DFT results

Task: estimate the hybrid DFT (HSE06) result for Cd4STe3 in No. 160.
Answer: calculated widest gap in the density of states around E_F 1.065 eV and calculated energy gap between occupied and unoccupied states 1.065 eV

Q: What does r2SCAN0 give for alpha-quartz SiO2?
A: The calculated widest gap in the density of states around E_F is 8.824 eV and the calculated energy gap between occupied and unoccupied states is 8.824 eV.
Experiment gives it a band gap of 9.0 eV (quartz, approximate).

Q: What does rev-vdW-DF2 give for Mg at the Li position in high-pressure hexagonal Li2CO3 (1 out of 12)?
A: The calculated widest gap in the density of states around E_F is 3.732 eV and the calculated energy gap between occupied and unoccupied states is 0.000 eV.
In experiments on undoped Li2CO3 (C2/c), the optical gap is 7.5 eV (roughly, between 7.1 and 7.6 eV by the onset's assumed shape, at 295 K, by reflection electron energy loss spectroscopy).

Q: What does hybrid DFT (HSE06) give for Ga at the Cd position (site 1 of 3) in Cd4S3Se in No. 31 (1 out of 16)?
A: The calculated widest gap in the density of states around E_F is 1.842 eV and the calculated energy gap between occupied and unoccupied states is 0.000 eV.

Task: estimate the HSEsol result for Sc2MnTiO6 in No. 146.
Answer: calculated widest gap in the density of states around E_F 3.503 eV, calculated energy gap between occupied and unoccupied states 3.503 eV and largest atomic spin magnetic moment 4.278 μ_B

Q: What does LC-ωPBE give for B at the Zn position in Sr2Zn2Sb2O in No. 194 (1 out of 12) (remark: doubtful)?
A: The calculated widest gap in the density of states around E_F is 1.656 eV, the total magnetic moment per cell is 0.500 μ_B and the largest atomic spin magnetic moment is 0.020 μ_B.

Q: What does DFT (LDA) give for ScIn2AlN4 in No. 10?
A: The calculated widest gap in the density of states around E_F is 0.824 eV and the calculated energy gap between occupied and unoccupied states is 0.824 eV.

Task: estimate the HISS result for H at the O position in scheelite-type SrMoO4 in No. 88 (H doping level: 2.5%) (remark: doubtful).
Answer: calculated widest gap in the density of states around E_F 3.145 eV